KGaI4 (P21/c): calculated and measured properties

Volume
- calculated, r²SCAN+rVV10: 41.79 Å³/atom
- calculated, HSEsol: 43.67 Å³/atom
- measured: 43.47 Å³/atom (diffraction)